Within r2SCAN meta-GGA, SmIr2B2 (Fddd) (remark: has imaginary modes; without LO-TO splitting) is found to have a top zone-centre optical mode of 826 cm^-1.

Within r²SCAN+rVV10, CaSb<sub>4</sub>Te<sub>7</sub> (P-3m1) (remark: without LO-TO splitting) is found to have a top zone-centre optical mode of 213 cm^-1.

Within r²SCAN+rVV10, AgCuSnTe3 (P21/m) (remark: has imaginary modes; without LO-TO splitting) is found to have a top zone-centre optical mode of 223 cm^-1.

Within r2SCAN meta-GGA, Ca<sub>3</sub>P<sub>2</sub>O<sub>8</sub> (R-3m) (remark: has imaginary modes; without LO-TO splitting) is found to have a top zone-centre optical mode of 1096 cm^-1. In experiments on Ca3P2O8 (R-3m), the highest zone-centre phonon is 1095 cm⁻¹ (powder, Raman).

Within r2SCAN meta-GGA, Cs<sub>2</sub>LiIrC<sub>6</sub>N<sub>6</sub> (Fm-3m) (remark: has imaginary modes; without LO-TO splitting) is found to have a top zone-centre optical mode of 2242 cm^-1.

Within r2SCAN meta-GGA, KAlB<sub>4</sub>H<sub>16</sub> (Fddd) (remark: without LO-TO splitting) is found to have a top zone-centre optical mode of 2585 cm^-1.

Au2SiS3 (Cmc21) was studied in r²SCAN+rVV10 (remark: has imaginary modes; without LO-TO splitting), where its top zone-centre optical mode equals 543 cm^-1.

BiTlP<sub>2</sub>S<sub>6</sub> (P2<sub>1</sub>) was studied in r2SCAN meta-GGA (remark: without LO-TO splitting), where its top zone-centre optical mode equals 652 cm^-1.

T′-type Ni<sub>2</sub>La<sub>3</sub>O<sub>6</sub> was studied in r²SCAN+U (remark: without LO-TO splitting), where its top zone-centre optical mode equals 493 cm^-1.

Within r²SCAN+rVV10, CdSnSbP (Cc) (remark: without LO-TO splitting) is found to have a top zone-centre optical mode of 323 cm^-1.

Cr<sub>5</sub>CsS<sub>8</sub> (C2/m) was studied in r2SCAN meta-GGA (remark: without LO-TO splitting), where its top zone-centre optical mode equals 369 cm^-1.

Within r2SCAN meta-GGA, Sr<sub>2</sub>BaTeO<sub>6</sub> (R-3) (remark: has imaginary modes; without LO-TO splitting) is found to have a top zone-centre optical mode of 695 cm^-1.

Rb<sub>2</sub>SiAs<sub>2</sub> (Ibam) was studied in r²SCAN+rVV10 (remark: without LO-TO splitting), where its top zone-centre optical mode equals 415 cm^-1.

maximum microcline (AlKSi<sub>3</sub>O<sub>8</sub>) was studied in r2SCAN meta-GGA (remark: without LO-TO splitting), where its top zone-centre optical mode equals 1145 cm^-1.

FeAlCrO4 (C2/c) was studied in r²SCAN+U (remark: without LO-TO splitting), where its top zone-centre optical mode equals 727 cm^-1.

SnSeS (P6<sub>3</sub>mc) was studied in r²SCAN+rVV10 (remark: without LO-TO splitting), where its top zone-centre optical mode equals 328 cm^-1.

orthorhombic CrBiO<sub>3</sub> was studied in r²SCAN+U (remark: without LO-TO splitting), where its top zone-centre optical mode equals 671 cm^-1.

Ni<sub>4</sub>GeSi<sub>3</sub> (P2<sub>1</sub>/m) was studied in r2SCAN meta-GGA (remark: without LO-TO splitting), where its top zone-centre optical mode equals 402 cm^-1.

Ta<sub>7</sub>Li<sub>3</sub>O<sub>19</sub> (P6<sub>3</sub>/m) was studied in r2SCAN meta-GGA (remark: has imaginary modes; without LO-TO splitting), where its top zone-centre optical mode equals 999 cm^-1.

Within r²SCAN+rVV10, In<sub>4</sub>Cu<sub>3</sub>AgTe<sub>8</sub> (P1) (remark: without LO-TO splitting) is found to have a top zone-centre optical mode of 180 cm^-1.

RhCa<sub>2</sub>SbO<sub>6</sub> (P2<sub>1</sub>/c) was studied in r2SCAN meta-GGA (remark: without LO-TO splitting), where its top zone-centre optical mode equals 699 cm^-1.

Within r2SCAN meta-GGA, LaC6N9 (Cmcm) (remark: without LO-TO splitting) is found to have a top zone-centre optical mode of 2317 cm^-1.

ZrPbO<sub>3</sub> (R-3c) was studied in r2SCAN meta-GGA (remark: has imaginary modes; without LO-TO splitting), where its top zone-centre optical mode equals 781 cm^-1.

MoTaN (P4/nmm) was studied in r2SCAN meta-GGA (remark: without LO-TO splitting), where its top zone-centre optical mode equals 601 cm^-1.

AgInSeS (Cc) was studied in r²SCAN+rVV10 (remark: without LO-TO splitting), where its top zone-centre optical mode equals 319 cm^-1.

Within r2SCAN meta-GGA, ZnMg<sub>3</sub>O<sub>4</sub> (P-43m) (remark: without LO-TO splitting) is found to have a top zone-centre optical mode of 547 cm^-1.

Gd2Cl3 (C2/m) was studied in r²SCAN+rVV10 (remark: without LO-TO splitting), where its top zone-centre optical mode equals 244 cm^-1.

Na<sub>2</sub>O (Fm-3m) was studied in r2SCAN meta-GGA (remark: without LO-TO splitting), where its top zone-centre optical mode equals 298 cm^-1.

HfMgBi<sub>2</sub>O<sub>6</sub> (P2<sub>1</sub>/c) was studied in r2SCAN meta-GGA (remark: without LO-TO splitting), where its top zone-centre optical mode equals 649 cm^-1.

BaCaMn2O5 (P4/mmm, no. 123) was studied in r²SCAN+U (remark: without LO-TO splitting), where its top zone-centre optical mode equals 530 cm^-1.

Zn<sub>2</sub>SrAs<sub>2</sub> (P-3m1) was studied in r2SCAN meta-GGA (remark: without LO-TO splitting), where its top zone-centre optical mode equals 194 cm^-1.

Within r2SCAN meta-GGA, Ru<sub>2</sub>AsP<sub>3</sub> (Pm) (remark: without LO-TO splitting) is found to have a top zone-centre optical mode of 479 cm^-1.